Calculated properties

With DFT (LDA), we obtain for the (11-20) surface of ferroelectric LiNbO3 (R3c) (10.3 Å film) an electron affinity of 4.20 eV. In experiments on LiNbO3 (R3c), the electron affinity is 1.5 eV.
With optB88-vdW, we obtain for the (10-10) face of wurtzite ZnO (11.4 Å film) an electron affinity of 4.71 eV. In the lab, it shows an electron affinity of 4.6 eV (single crystal, (10-10) face, sputtered and annealed, extrapolated to time zero after annealing, ARUPS).
With DFT-PBE, we obtain for cubic MgMnRh<sub>4</sub>O<sub>8</sub> (No. 216) a density of 6.360 g/cm³, a mean distance to the nearest neighbour of 2.046 Å, a lattice constant a of 8.646 Å, a mean distance from Mg to its 4 nearest neighbours of 2.033 Å and a mean distance from Mn to its 4 nearest neighbours of 2.043 Å.
Calculations on the (100) face of tetragonal SrYCoO<sub>4</sub> (No. 107) (3.7 Å film) with DFT-PBEsol yield an electron affinity of 2.97 eV.
With rev-vdW-DF2, we obtain for hexagonal ordered W<sub>0.75</sub>Mo<sub>0.25</sub>Se<sub>1.5</sub>Te<sub>0.5</sub> (No. 187) a lattice constant a of 3.360 Å and a lattice constant c of 26.65 Å.
With PET-OMAD-S (machine-learned potential), we obtain for the (001) face of cubic Mo (No. 229) (6.3 Å film) a surface energy of 3.52 J/m2. Experiment gives Mo (Im-3m) a mean surface energy of 1.96 J/m² (solid at melting point).
Calculations on a (001)-cut slab of WGeSi (about 12 Å thick ({101} on the underlying tetragonal axes)) with DFT (LDA) yield a density of states within about 0.2 eV of the Fermi level of 0.433 states/eV per atom.
Calculations on monoclinic RuCo<sub>6</sub> (No. 12) with DFT-PBEsol yield a shortest distance between two atoms of 2.420 Å.
With optB86b-vdW, we obtain for a two-dimensional (2D) nanosheet of trigonal HfSeTe (No. 156) (3 layers) a work function of 4.98 eV.
Calculations on the (11-20) surface of Ga2NP (P3m1) (5.3 Å film) with DFT-PBEsol yield an ionization energy of 5.45 eV.
Calculations on Zn substituting for Al in LaAlO3 (Imma) (1 in 8) with DFT-r2SCAN yield a substitution energy of 6.67 eV.
With DFT-PBE, we obtain for a two-dimensional (2D) nanosheet of Pt<sub>3</sub>S<sub>3</sub>TeSe<sub>2</sub> an energy of formation of -0.34 eV/atom.
With DFT-PBEsol, we obtain for neutral Pb on the Se site in tetragonal ordered PbS<sub>0.5</sub>Se<sub>0.5</sub> (No. 129) (32-atom cell) (remark: doubtful) a net spin moment of the cell of 0.281 μB and a largest spin moment on one atom of 0.037 μB.
Calculations on rhombohedral KNdTe<sub>2</sub> (No. 166) with DFT-PBEsol yield a density of states within about 0.2 eV of the Fermi level of 1.665 states/eV per atom, a mean Fermi velocity of 0.542 10⁵ m/s, a spin polarisation near the Fermi level of 99.71 % and a largest spin moment on one atom of 2.984 μB.
Calculations on the (001) surface of Li2TiF6 (P42/mnm) (9.1 Å film) with r²SCAN+D3(BJ)-ATM yield an electron affinity of 3.67 eV.
Calculations on N substituting for O in CuO (P42/mmc) (12.5% N) with AM05 yield a density of states within about 0.4 eV of the Fermi level of 0.498 states/eV per atom.
Calculations on α-BeCl<sub>2</sub> (No. 72) with PBE+D3(BJ) yield a volume of 22.1 Å³/atom. In the lab, it shows a volume of 22.58 Å³/atom (diffraction).
With HSE06@PBE, we obtain for the (001) face of rutile SnO<sub>2</sub> (4.8 Å film) an ionization energy of 7.62 eV. As measured, SnO2 (P42/mnm) has an ionisation energy of 7.9 eV.
With PBE+D3(BJ), we obtain for a two-dimensional (2D) nanosheet of rhombohedral Sb<sub>2</sub>SeTe<sub>2</sub> (No. 160) (1 layer) a cleavage energy of 0.56 J/m2.
With PET-OMAD-S (machine-learned potential), we obtain for the neutral Sn vacancy (site 1 of 2) in trigonal MoReSn<sub>2</sub>S<sub>8</sub> (No. 156) (36-atom cell, from the pure elements) (remark: doubtful: it includes the strain energy of another functional's geometry) a defect formation energy of 3.65 eV.
With DFT-r2SCAN, we obtain for an Al-on-Si substitution (next to 4 C) in tetragonal Si<sub>2</sub>CGe (No. 115) (25% Al) a density of states within about 0.4 eV of the Fermi level of 0.127 states/eV per atom.
With PET-OMat-S (machine-learned potential), we obtain for tetragonal CeNi<sub>2</sub>SiGe (No. 107) a bulk modulus of 121 GPa.
With r²SCAN+D3(BJ), we obtain for a two-dimensional (2D) nanosheet of monoclinic BiSbSeTe<sub>2</sub> (No. 12) (2 layers) an ionization energy of 5.10 eV.
With DFT-PBEsol, we obtain for the neutral Ti vacancy in trigonal TiMoN<sub>2</sub> (No. 164) (36-atom cell, from the pure elements) a defect formation energy of 4.35 eV.